formula	space group	system	functional	result	lab value
Ni2YSi2	No. 139	(112)-oriented surface, no spin	DFT-r2SCAN	E_vac − EF 4.3 eV	-
Sn3Zr5	No. 193	-	DFT-r2SCAN	formation energy per atom -0.6 eV/atom	formation enthalpy = -569.6 kJ/mol (direct synthesis calorimetry)